Q: What does r²SCAN+rVV10 give for Cs2SbCl6 (Fm-3m) (no spin)?
A: The atomic volume is 30 Å³/atom.

Task: estimate the PBE result for LuTeCl (P63mc).
Answer: magnetic moment per atom 0.0 μ_B/atom

Q: What does r²SCAN+U give for cubic perovskite F3KV?
A: The computed minimum direct band gap is 2.96 eV.

Q: What does r2SCAN give for rhombohedral F6MgOs (No. 148)?
A: The shear modulus is 25 GPa and the modulus of elasticity is 57 GPa.

Q: What does r2SCAN give for cubic AgBiO3 (No. 204)?
A: The magnetic moment per atom is 0.0 μ_B/atom.

Q: What does r2SCAN give for triclinic CoO6SbSr2 (No. 2)?
A: The formation energy from the elements is -2.2 eV/atom.

Task: estimate the r2SCAN result for rhombohedral Ni2Pa3 (No. 148).
Answer: atomic volume 20 Å³/atom

Q: What does r²SCAN+D4 give for triclinic AlBi2Cl5S2 (No. 2)?
A: The formation energy from the elements is -1.2 eV/atom.

Q: What does r2SCAN give for tetragonal F4LiYb (remark: the magnetic order is undecided)?
A: The magnetic moment per atom is 0.2 μ_B/atom.

Task: estimate the r2SCAN result for orthorhombic SiTc2Zr (No. 62) (treated as non-magnetic).
Answer: computed band gap 0.0 eV

Task: estimate the r²SCAN+rVV10 result for monoclinic BaBi2O4 (No. 12).
Answer: formation energy from the elements -1.9 eV/atom

Q: What does r²SCANh give for K2InH2(BH4) (P-1)?
A: The computed minimum direct band gap is 1.89 eV, the ρ is 2.08 g/cm^3 and the formation energy with respect to competing phases is 24 meV/atom.

Q: What does mBJ give for matlockite-type SrClF (P4/nmm)?
A: The computed mBJ band gap indirectness (E_dir − E_g) is 0.00 eV.

Q: What does r2SCAN give for rhombohedral Co2FeIr2 (No. 166)?
A: The r2SCAN saturation magnetization μ_0M_s is 0.19 T.

Task: estimate the r²SCAN+rVV10 result for tetragonal BiCaCs (No. 129).
Answer: computed minimum direct band gap 1.71 eV

Task: estimate the r2SCAN result for trigonal CoLa8O (No. 164).
Answer: max. atomic moment 1.57 μ_B, spontaneous magnetization 0.05 T and magnitude of the spin polarisation of the Fermi-level density of states 15 %

Q: What does r2SCAN give for Heusler Cu2GaSc?
A: The ρ is 6.95 g/cm^3, the formation energy with respect to competing phases is 21 meV/atom and the total DOS at the Fermi energy is 0.32 per eV per atom.

Q: What does r2SCAN give for Cs2KNbSn5 (Cmcm)?
A: The magnetic moment per atom is 0.1 μ_B/atom.

Task: estimate the r²SCAN+rVV10 result for orthorhombic FeMnTe2 (No. 33).
Answer: max. atomic moment 4.30 μ_B, spontaneous magnetization 0.10 T and ferromagnetic stabilization energy relative to the lowest competing magnetic order -154 meV per magnetic atom

Q: What does r2SCAN give for monoclinic BiO3Pm (No. 8)?
A: The ρ is 7.89 g/cm^3 and the formation energy with respect to competing phases is 10 meV/atom.

Q: What does r2SCAN give for cubic B6Ni20Ta3 (No. 225)?
A: The magnetic moment per atom is 0.0 μ_B/atom.

Task: estimate the PBE result for tetragonal SiTiV (No. 129).
Answer: atomic volume 15 Å³/atom

Q: What does HSE06 give for Bi2UO6 (P-3m1)?
A: The computed minimum direct band gap is 3.08 eV.

Q: What does PBE give for rhombohedral LaS2Y (No. 166)?
A: The magnetic moment per atom is 0.0 μ_B/atom.

Q: What does PBE give for arsenopyrite (AsFeS)?
A: The atomic volume is 14 Å³/atom.
Experimentally, it has a volume of 14.62 Å³/atom (diffraction).

Task: estimate the r2SCAN result for orthorhombic BU (No. 38).
Answer: ρ 15.53 g/cm^3, formation energy with respect to competing phases 61 meV/atom, cohesive energy 6.21 eV/atom and total DOS at the Fermi energy 1.01 per eV per atom

Q: What does HSE06 give for trigonal BaCdO8S2 (No. 147)?
A: The computed band gap is 6.4 eV.

Q: What does PBE give for tetragonal CrMo2O6 (No. 136)?
A: The computed band gap is 0.0 eV.

Task: estimate the PBE result for orthorhombic AlFO (No. 59).
Answer: computed minimum direct band gap 5.41 eV

Q: What does r2SCAN give for trigonal HfMoRe3Ta (No. 164)?
A: The formation energy from the elements is -0.2 eV/atom.

Task: estimate the r²SCAN+U result for triclinic Ba3Fe4MoO12 (No. 1).
Answer: computed minimum direct band gap 3.55 eV

Q: What does PBE give for orthorhombic As3CeIrNi4 (No. 36)?
A: The magnetic moment per atom is 0.0 μ_B/atom.